1. ordered InSe0.5S0.5, two-dimensional crystal, -1.2% biaxial strain in its plane: r2SCAN+D4 calculated electronic band gap 2.44 eV
2. Ta3Nb4N7 (#107): DFT (PBE) calculated electronic band gap 0.00 eV
3. Ba2MnFeO6 (P4/mmm): DFT (PBE) calculated electronic band gap 0.00 eV
4. K2ZrWO6 (#123), -1.6% biaxial strain in the (100) plane: DFT (PBEsol) calculated electronic band gap 0.00 eV
5. Cs2SnBr4Cl2 (I4/mmm), on the lattice of Rb2SnBr4Cl2: HSE06 hybrid DFT calculated electronic band gap 2.50 eV
6. ordered Cd0.5Hg0.5Te (#156), +1% biaxial strain in the (0001) plane: HSE06 hybrid DFT calculated electronic band gap 0.36 eV
7. GeSi5N8 (Pm), -1.2% biaxial strain in the (100) plane: GFN1-xTB (tight binding) calculated electronic band gap 4.05 eV
8. MnBi2P2I2 (#166), -1.5% biaxial strain in the (0001) plane: DFT (PBE) calculated electronic band gap 0.00 eV
9. Sc4InAl2N7 (R3m), +1.5% uniaxial strain along [1-100], other dimensions held: DFT (PBE) calculated electronic band gap 0.81 eV
10. GaP (#186), on the lattice of InP: HSE03 calculated electronic band gap 0.37 eV [measured: unstrained GaP (F-43m): band gap = 2.27 eV]
11. CuInW2O8 (#15), +0.5% biaxial strain in the (001) plane: AM05 calculated electronic band gap 0.70 eV
12. LiGaO2 (Pna21): GLLB-SC calculated electronic band gap 6.06 eV [measured: band gap = 5.2 eV]
13. KBiSn2O6 (#38), at 8 GPa: GW (G₀W₀@PBE) calculated electronic band gap 3.45 eV
14. rutile TiO2 (#136): PBEsol+U calculated electronic band gap 2.10 eV [measured: band gap = 3.1 eV (rutile)]
15. Se (#152): HSE06@PBE calculated electronic band gap 1.02 eV [measured: band gap = 1.8 eV (grey (trigonal))]
16. GeTiO4 (Cmmm): r2SCAN meta-GGA calculated electronic band gap 1.65 eV
17. GeSb2Se2Te2, sheet: PBE0@PBE calculated electronic band gap 0.81 eV
18. CdZnSn2O6 (#146), R3 order with 54% unlike pairs: HSE06@PBE calculated electronic band gap 2.23 eV
19. SiAs2CSe5 (P3m1), on the lattice of GeAs2CSe5: rev-vdW-DF2 calculated electronic band gap 0.00 eV
20. α-ZrNI (Pmmn): DFT-LDA calculated electronic band gap 1.10 eV
21. BaCaTi2O6 (#123): HSE03 calculated electronic band gap 2.90 eV
22. LaYAl2O6 (#123), -1.6% uniaxial strain along [001]: DFT (PBEsol) calculated electronic band gap 2.90 eV
23. wolframite-type ScTaO4 (#13), +1.6% biaxial strain in the (100) plane: r2SCANh calculated electronic band gap 5.41 eV
24. K2S3 (#36): PBE+D3 calculated electronic band gap 1.30 eV
25. cubic AlAs, -1% biaxial strain in the (111) plane: GW (G₀W₀@PBE) calculated electronic band gap 1.98 eV [measured: unstrained AlAs (zincblende, F-43m): band gap = 2.15 eV (300 K, indirect)]
26. ordered Ta1.5Nb0.5O5 (#6): PBE+rVV10L calculated electronic band gap 2.05 eV
27. ordered Si0.5Ge0.5 (#6), -1% biaxial strain in the (001) plane: GFN1-xTB (tight binding) (remark: doubtful: the gap is so narrow that the bands may be crossed or inverted) calculated electronic band gap 0.11 eV [measured: Si0.5Ge0.5 (alloy, amorphous): optical gap = 1.45 eV (film, hydrogenated a-Si,Ge:H, about 50 at.% Ge, glow discharge, Tauc plot)]
28. Cd2PbGeO6 (#146): HSE06 hybrid DFT calculated electronic band gap 1.33 eV
29. PbSiC2 (#156): HSE06@PBE calculated electronic band gap 1.53 eV
30. matlockite PbFCl: HSE06@PBE calculated electronic band gap 4.35 eV [measured: optical gap = 4.59 eV (single crystal, transmission edge)]
31. In (#220), -1% biaxial strain in the (001) plane: DFT (PBEsol) calculated electronic band gap 0.00 eV [measured: unstrained In (I4/mmm): band gap = 0 eV (a metal, no gap)]
32. YAl2N3 (#164): HSE06 hybrid DFT calculated electronic band gap 1.70 eV